Calculated properties

| Formula | Symmetry | Functional | Cell volume per atom [Å³/atom] | observed |
|---|---|---|---|---|
| GaTi2(PO4)3 | R-3c | HSE06 | 13.1 | - |
| Mn2BiTe | P-6m2 | r²SCAN | 24.6 | - |
| AlMo31O48 | R3 | r2SCAN+U | 11.9 | - |
| TbNi2P | Pnma | r²SCAN | 14.5 | - |
| CaB3N | P4/mbm | r²SCAN | 10.3 | - |
| GaTeI | P3m1 | r2SCAN+D4 | 35.2 | - |
| BeAlAsTe | R3m | HSE06+D3 | 21.8 | - |
| CrTaO4 | I41md | MS2 | 10.8 | - |
| Rb2Ge2SiO7 | Cc | r2SCAN+rVV10 | 15.8 | - |
| Y4In2Se7 | C2/m | r2SCAN+rVV10 | 28.2 | - |
| CuPt-ordered InGaAs2 | R3m | r²SCAN | 25.6 | - |
| Ta3Ru | Pm-3n | r²SCAN | 16.9 | - |
| CaTh4N4 | P2/m | r²SCAN | 19.2 | - |
| Sc12V8C19 | R3m | r²SCAN | 11.4 | - |
| Ag3NbSe2S2 | F-43m | HSE06 | 29.8 | - |
| Ge3TeSe2 | Pnma | r²SCAN | 26.6 | - |
| Ba11BiCu6W6O36 | P1 | r2SCAN+U | 13.8 | - |
| Hf7N7Te3 | P-6m2 | GGA-PBEsol | 15.8 | - |
| B33 TiNi | Cmcm | r²SCAN | 13.5 | TiNi (P21/m): volume 13.68 Å³/atom (diffraction) |
| Ca4(CN2)N2 | P2/m | HSE06 | 16.0 | - |
| Sr7Sn23Sb2O32 | P1 | HSE06 | 19.0 | - |
| GaClF2 | P4212 | HSE06+D3 | 17.6 | - |
| CaNb2Se4 | Pbcm | r²SCAN | 22.8 | - |
| Ba2ZnO2Cl2 | Cmce | r²SCAN | 20.9 | - |